Compound & Theory & Volume [Å³ per atom] & observed \\
\hline
orthorhombic Ba₂SiO₄ & DFT (PBEsol) & 16 & volume = 15.84 Å³/atom (diffraction) \\